[SCAN] ordered In0.5Ga0.5S, 2D form, two layers, turned 180°, S over Ga (remark: doubtful): ionization potential (IP) = 5.89 eV
[HSE06@PBE] Ga2AlInP4 (#17), 2 + 2 superlattice: calculated electronic band gap = 2.08 eV
[r2SCAN meta-GGA] thallium lead iodide (TlPbI3) (#63): mean atomic volume = 42.3 Å^3/atom [measured: volume 40.81 Å³/atom (diffraction)]
[DFT (PBEsol)] molybdenum (Mo): calculated electronic band gap = 0.00 eV [measured: band gap 0 eV (a metal, no gap)]
[BLYP+D3(BJ)] ordered InSe0.5S0.5, 2D form, two layers, turned 180°, S over In (remark: doubtful): ionization potential (IP) = 5.41 eV
[r2SCAN+D3(BJ)] Sb2SeTe2, 2D form (remark: doubtful): ionization potential (IP) = 5.01 eV
[SevenNet-l3i5 (machine-learned potential)] PbHgSe2 (P3m1): mean atomic volume = 35.4 Å^3/atom
[DFT (PBEsol)] MgCdZn2O4 (#6), 2 + 2 superlattice: formation energy from the elements = -1.66 eV per atom
[DFT (PBE)] FeMoCo3Pt3 (#115), 1 + 1 superlattice: calculated electronic band gap = 0.00 eV
[DFT (PBEsol)] rhombohedral LaAlO3 (R-3c): unit-cell edge length a = 5.353 Å, unit-cell edge length c = 13.04 Å, density ρ = 6.583 g/cc, nearest-neighbor distance averaged over all atoms = 2.016 Å, avg. distance from La to its 12 NNs = 2.675 Å [measured: a = 3.792 Å (pseudocubic, 298 K, pseudocubic cell), density 6.51 g/cm³ (pseudocubic perovskite, single crystal, 298 K)]
[DFT-LDA] TaWN (R-3m), 2 + 2 superlattice: mean atomic volume = 12.3 Å^3/atom
[DFT (PBEsol)] ordered Al0.5Ga0.5N (#156), 3 + 3 superlattice: mean atomic volume = 10.9 Å^3/atom